First-principles data

| Formula | Symmetry | Case | Method | Remark | Result | experimental value |
|---|---|---|---|---|---|---|
| wurtzite boron phosphide | - | - | GGA-PBEsol | - | heat of formation -0.43 eV atom⁻¹ | BP (cubic, F-43m): formation enthalpy = -29 kcal/mol (295 K, from violet phosphorus) |
| SiO2 | Pna21 | +1.6% uniaxial strain along [001] | BKS (force field) | doubtful: this method may have relaxed the cell to another structure than the given one | volume 14.9 Å³/atom | unstrained SiO2 (P3121): volume = 12.56 Å³/atom (diffraction) |
| MgCdZnO3 | P3m1 | - | MACE-MPA-0 (machine-learned potential) | - | heat of formation -1.78 eV atom⁻¹ | - |
| rhombohedral Li₄TaCo₃O₈ | R-3m | - | HSE | - | total magnetic moment per atom 0.62 Bohr magnetons per atom | - |
| vacancy-ordered double perovskite cesium hexachloroplumbate(IV) | - | external pressure of 3 GPa | PW91 | - | volume 28.8 Å³/atom | Cs2PbCl6 (Fm-3m) at ambient pressure: volume = 31.39 Å³/atom (diffraction) |
| Sn2S3O12 | R-3 | -3% biaxial strain in the (0001) plane, other dimensions held | rev-vdW-DF2 | - | calculated lowest direct band-gap energy E_dir 3.006 eV | - |
| bct tin | I4/mmm | - | WC+SOC | - | calculated bandgap 0.00 eV | Sn (α, Fd-3m): band gap = 0.0 eV (300 K) |
| hexagonal MoTaS₄ | P-6m2 | - | DFT-LDA | - | B0 68 GPa | - |
| SnPtSe₄ | - | nanosheet, both in-plane lattice constants changed by +2% | PET-MAD-S 1.6 (machine-learned potential) | - | min. optical phonon freq. at Γ (imag. as negative) 77.45 1/cm | - |
| tetragonal dimanganese arsenide | P4/nmm | uniaxial strain ε = +2.4% along [110] | DFT-LDA | - | calculated bandgap 0.00 eV | - |
| MoNbN2 | P3m1 | at 10 GPa | r²SCAN | doubtful: two programs disagree under PBEsol | lattice parameter c 18.01 Å | - |
| tetragonal Cs₂AuF₄ | I4/mmm | (001) biaxial strain, ε∥ = +2.4%, ε⊥ = 0 | DFT-LDA | - | near-Fermi-level density of states (DOS, window half-width ≈ 0.2 eV) 0.329 states/eV per atom | - |
| orthorhombic MgSnO₂ | Imma | under uniaxial strain of +1.5% in the [010] direction, other dimensions fixed | r2SCAN+rVV10 | - | calculated lowest direct band-gap energy E_dir 2.188 eV | - |
| tetragonal Rb₂MnHgF₆ | I4/mmm | - | PBE+U | - | total magnetic moment per atom 0.00 Bohr magnetons per atom | - |
| tetragonal Fe₂CoNi | P4/mmm | - | MEAM (force field) | doubtful: it relaxed to a cell whose proportions differ from the given one's by over 8% | volume 11.6 Å³/atom | - |
| orthorhombic Nb₃TaO₈ | C222 | +2% (100) biaxial strain | r²SCAN | - | a 5.611 Å; b lattice parameter 9.009 Å; lattice parameter c 5.824 Å; calculated density 6.629 g/cm3; mean distance to the closest neighbouring atom 1.990 Å; shortest Nb–X distance (X in the first shell) 1.953 Å | - |
| monoclinic HfPtS₂Se₂ | C2/m | - | PET-OMat-S (machine-learned potential) | doubtful: it includes the strain energy of another functional's geometry | heat of formation -0.85 eV atom⁻¹ | - |
| monoclinic Sn₂OF₂ | C2/m | - | HSE06@PBE | - | calculated bandgap 3.23 eV | - |
| Al4B4N7As | Pm | - | PET-OMat-S (machine-learned potential) | doubtful: it includes the strain energy of another functional's geometry | heat of formation -0.78 eV atom⁻¹ | - |
| rhombohedral Ni₄GeSi₃ | R3 | - | PET-OMat-S (machine-learned potential) | - | arithmetic mean of the Voigt and Reuss shear moduli 34.87 GPa; polycrystalline Young's modulus (Hill) 97.65 GPa; elastic constant C11 230.8 GPa; elastic constant C12 130.9 GPa; elastic constant C13 136.2 GPa; elastic constant C33 201.9 GPa | - |
| triclinic Be₄I₅Br₃ | P1 | - | r2SCAN+D3(BJ) | - | calculated lowest direct band-gap energy E_dir 4.909 eV | - |
| 33R-silicon carbide | - | uniaxial strain ε = -3% along [1-100] | mBJ | - | hole conductivity effective mass (directional harmonic mean) 0.646 mₑ | unstrained SiC (6H, P63mc): hole mass = 1 m_e |
| orthorhombic ruthenium diselenide | Pnnm | under uniaxial strain of -2.4% in the [010] direction, other dimensions fixed | GGA-PBEsol | doubtful | total (electronic + ionic) dielectric constant 25.1 | - |
| trigonal Ga₅InP₆ | P3m1 | - | r2SCAN+D3(BJ) | doubtful: it includes the strain energy of another functional's geometry | heat of formation -0.46 eV atom⁻¹ | - |